We ran PET-OMat-S (machine-learned potential) on Na2AlI3 [Immm] and found that its cell volume per atom is 35.8 Å3/atom.
When tetragonal AlP (aluminum phosphide) [P4$_2$/mnm] (biaxially strained by -3% in the (100) plane) is calculated with RS-DDH, the calculated electronic band gap is 2.53 eV. Experiment gives unstrained AlP (F-43m) a band gap of 2.45 eV (300 K, indirect).
We ran DFT (PBEsol) on monoclinic CsRbLi$_4$Cl$_6$ [C2/m] and found that its average electronic part of the relative permittivity is 2.769 and its long-wavelength index of refraction (isotropic average) is 1.664.
When Be2Zn3CdSe2Te4 [C2] is calculated with PET-OMat-S (machine-learned potential) (remark: without LO-TO splitting), the highest optical phonon frequency at Γ is 451 cm⁻¹.
When orthorhombic In$_2$PAs [Pmn2$_1$] is calculated with DFT (PBEsol), the cell volume per atom is 26.7 Å3/atom.
When monoclinic Ag$_2$Ga$_2$S$_3$Te [C2] (ε$_{biax}$ = +1.5% in the (010) plane, all other strains zero) is calculated with revPBE0, the calculated electronic band gap is 2.55 eV.
When orthorhombic Mg$_2$PdGa$_3$ [Pmm2] is calculated with PET-OMat-S (machine-learned potential), the formation energy is -0.34 eV/atom.
When triclinic BaAl$_2$SiSe$_6$ [P1] (ε$_{biax}$ = +2.4% in the (010) plane, all other strains zero) is calculated with evGW0@PBEsol, the calculated electronic band gap is 3.90 eV.
We ran r²SCAN+D3(BJ)-ATM on tetragonal FrGaO$_2$ [I-42d] (biaxially strained by -1.2% in the (001) plane) and found that its cell volume per atom is 18.2 Å3/atom.
When Mn3GaN [P4/mmm] is calculated with HSE06 hybrid DFT (remark: not the ground state), the calculated electronic band gap is 0.00 eV.
We ran MACE-MPA-0+D3(BJ) (machine-learned potential) on orthorhombic Au$_2$SiS$_3$ [Cmc2$_1$] (remark: doubtful: it relaxed to a cell whose proportions differ from the given one's by over 8%; without LO-TO splitting) and found that its highest optical phonon frequency at Γ is 488 cm⁻¹.
We ran HSE12 on rhombohedral Pd$_2$CuSn$_4$ [R-3m] and found that its calculated electronic band gap is 0.00 eV.
We ran r2SCAN meta-GGA on orthorhombic BaCaBi$_2$O$_4$I$_2$ [Amm2] (biaxially strained by +3% in the (001) plane) and found that its calculated minimum direct band gap is 3.454 eV.
When tetragonal ZrTiAg [I4mm] (-1% strain applied along the [100] axis) is calculated with PET-OMat-S (machine-learned potential), the cell volume per atom is 19.3 Å3/atom.
When monoclinic Mg$_2$CdZnSe$_4$ [Cm] is calculated with PBEsol+D3(BJ), the calculated electronic band gap is 1.43 eV.
We ran HSE06 hybrid DFT on tetragonal MgZn$_4$Te$_5$ [I-4m2] and found that its B$_0$ is 45 GPa.
When ZnSiAs2 [R3m] (-2% biaxial strain in the (11-20) plane) is calculated with r2SCAN meta-GGA, the length of lattice vector c is 18.89 Å, the density ρ is 4.751 g/cm3, the ⟨d$_{NN}$⟩ is 2.334 Å, the minimum first-shell distance around Si is 2.268 Å, the maximum first-shell bond length around silicon is 2.484 Å and the strain along the (11-20) plane normal is 1.641 %. As measured, unstrained ZnSiAs2 (chalcopyrite, I-42d) has a density of 4.7 g/cm³.
When monoclinic SrGeNb$_2$O$_8$ [C2/m] (ε$_{biax}$ = -3% in the (001) plane, all other strains zero) is calculated with HSE06 hybrid DFT (remark: without LO-TO splitting), the highest optical phonon frequency at Γ is 947 cm⁻¹.
When cubic La$_3$SnO [Pm-3m] (biaxially strained by +1.6% in the (001) plane) is calculated with DFT-LDA, the lowest zone-center optical phonon frequency (negative if imaginary) is 89.10 cm⁻¹.
We ran r2SCAN meta-GGA on orthorhombic zinc silicon nitride (biaxially strained by +1% in the (001) plane) and found that its a-axis length is 5.287 Å, its b-axis lattice constant is 6.316 Å, its length of lattice vector c is 4.999 Å, its density ρ is 4.834 g/cm3, its ⟨d$_{NN}$⟩ is 1.821 Å and its minimum first-shell distance around Zn is 2.044 Å. Measurements on ZnSiN2 (Pna21) find a = 5.246, b = 6.28, c = 5.022 Å (powder XRD, on the paper's own axes).
We ran r2SCAN meta-GGA on NiCuAs [F-43m] and found that its formation energy is -0.09 eV/atom.
When orthorhombic FeRuSi$_8$ [Cmmm] is calculated with r2SCAN meta-GGA (remark: without LO-TO splitting), the highest optical phonon frequency at Γ is 467 cm⁻¹.
When full-Heusler NbFe2Al [Fm-3m] (-2% biaxial strain in the (110) plane) is calculated with HSE06 hybrid DFT, the density ρ is 7.933 g/cm3, the ⟨d$_{NN}$⟩ is 2.480 Å, the minimum first-shell distance around Nb is 2.482 Å, the maximum first-shell bond length around niobium is 2.531 Å and the strain along the (110) plane normal is 1.048 %.
We ran r2SCAN meta-GGA on tetragonal Ta$_2$W$_5$ [I4/mmm] and found that its density of states within about 0.2 eV of the Fermi energy is 0.379 states/eV per atom.